Computed values

| formula | space group | case | functional | atomic volume [Å^3/atom] | lab value |
|---|---|---|---|---|---|
| SnCo2V | Fm-3m | - | SevenNet-0 (machine-learned potential) | 13.7 | volume 13.46 Å³/atom (diffraction) |
| Sn2In5Ag3Au2 | Cm | biaxial ε∥ = +2%, (001) plane | DFT-PBEsol | 21.9 | - |
| TaScBa2O6 | Pmm2 | -1.5% strain applied along the [100] axis | MACE-MPA-0 (machine-learned potential) | 14.4 | - |
| YbCa | Pmmn | -1.5% strain applied along the [100] axis | DFT-PBEsol | 38.7 | - |